Simulation summary

MgGeSn4O6 (P4mm)
functional: HSE06@PBE
computed direct band gap: 1.490 eV

YGa3O6 (R3), (0001)-plane biaxial strain: -3%
functional: HSE06@PBE
computed direct band gap: 4.672 eV

demicheleite-(Br) (bismuth sulfobromide) (Pnma)
functional: HSE
computed direct band gap: 2.783 eV
observed: BiSBr (Pnma): smallest direct gap = 2.25 eV (nanostructure, optical absorption)

GaAlNP (R3m), at 5 GPa
functional: PBE0
computed direct band gap: 0.935 eV

GeBi2Te4 (R-3m)
functional: DFT-LDA
computed direct band gap: 0.463 eV
observed: band gap = 0.2 eV (0 K)

t-zirconium dioxide, (110)-plane biaxial strain: +1%
functional: GW (G₀W₀@PBE)
computed direct band gap: 5.563 eV
observed: ZrO2 (tetragonal, P42/nmc): smallest direct gap = 5.87 eV (film, nanostructure, 5 nm layers in Al2O3 nanolaminate, Al2O3 absorption subtracted, optical transmission and reflection)

ScAuF4 (R-3m)
functional: PW91
computed direct band gap: 0.750 eV

HfZrSnSe6 (P3m1), with the lattice vectors of HfZrTiSe6
functional: rSCAN
computed direct band gap: 0.992 eV

Pb2HfZrO6 (P4/mmm)
functional: WC
computed direct band gap: 2.265 eV

Pb2OFCl (Cmme), under biaxial strain of +2.4% in the (001) plane, other dimensions fixed
functional: GGA-PBE
computed direct band gap: 2.888 eV

CaI2 (calcium iodide) (Pnnm)
functional: GW (G₀W₀@PBE)
computed direct band gap: 5.512 eV

ordered Cd0.5Zn0.5O (P3m1), with the lattice vectors of HgZnO2
functional: HSE06+D3(BJ)
computed direct band gap: 1.305 eV

Rb6AuCuO2 (P-6m2)
functional: r2SCAN0
computed direct band gap: 2.955 eV

rock-salt cesium fluoride (Fm-3m)
functional: r2SCAN+SOC
computed direct band gap: 6.165 eV

Cd3F2Br4 (I4/mmm), at p = 1.5 GPa
functional: HSE06@PBE
computed direct band gap: 2.974 eV

Mg2Pb4S5Se (P3m1), with the lattice vectors of Mg2Cd4S5Se
functional: GGA-PBE
computed direct band gap: 0.919 eV

ordered Cd0.5Hg0.5S (P-4m2)
functional: r2SCAN+D3(BJ)
computed direct band gap: 0.635 eV

BAlN2 (P-4m2), (001)-plane biaxial strain: -0.5%
functional: HSE06@PBE
computed direct band gap: 4.484 eV

GeSi5 (Imm2), at 4 GPa
functional: HSE06@PBE
computed direct band gap: 1.583 eV

Sb2Br2ClI3, 2D sheet
functional: GGA-PBEsol
computed direct band gap: 2.452 eV

ordered Ga0.5Al1.5O3 (R3), (11-20)-plane biaxial strain: -1.5%
functional: GGA-PBEsol
computed direct band gap: 4.975 eV
observed: Ga0.5Al1.5O3 (alloy, R-3c): band gap = 7.88 eV (film, XPS energy-loss onset)

wurtzite copper iodide, +0.8% [0001] uniaxial strain
functional: B3LYP
computed direct band gap: 2.650 eV
observed: unstrained CuI (F-43m): band gap = 3.12 eV

rock-salt sodium bromide, (001)-plane biaxial strain: -3.6%
functional: GW (G₀W₀@PBE)
computed direct band gap: 6.901 eV
observed: unstrained NaBr (Fm-3m): band gap = 7.1 eV

wurtzite indium antimonide (P6_3mc)
functional: HSE
computed direct band gap: 0.295 eV
observed: InSb (zincblende, F-43m): band gap = 0.18 eV (298 K)

Pb2HfTiO6 (I4/m), (001)-plane biaxial strain: -2.25%
functional: HSE
remark: doubtful: the step to a band edge, which was taken from another method's bands, may not hold here
computed direct band gap: 3.487 eV

LaLuScAlO6 (R3)
functional: GGA-PBEsol
computed direct band gap: 3.781 eV

alpha-cesium lead bromide, +2.25% [001]/[110] shear strain
functional: HSEsol
computed direct band gap: 2.340 eV

In2O3 (indium(III) oxide) (C2/m)
functional: HSE06@PBE
computed direct band gap: 2.219 eV
observed: In2O3 (Ia-3): optical gap = 3.7 eV

ordered Sn0.25Si0.75O2 (C2), at p = 3 GPa
functional: GGA-PBEsol
computed direct band gap: 3.360 eV

ordered PbS0.5Se0.5 (P4/nmm), +2.25% [100]/[001] shear strain
functional: r2SCAN+rVV10
computed direct band gap: 0.378 eV
observed: unstrained PbS0.5Se0.5 (alloy, Fm-3m): band gap = 0.33 eV (300 K)

Ba3HfTiO7 (I4mm)
functional: r²SCAN
computed direct band gap: 2.409 eV

LuNaSSe (I4_1md), +1.5% [110] uniaxial strain
functional: PBE0+D3(BJ)-ATM
computed direct band gap: 3.580 eV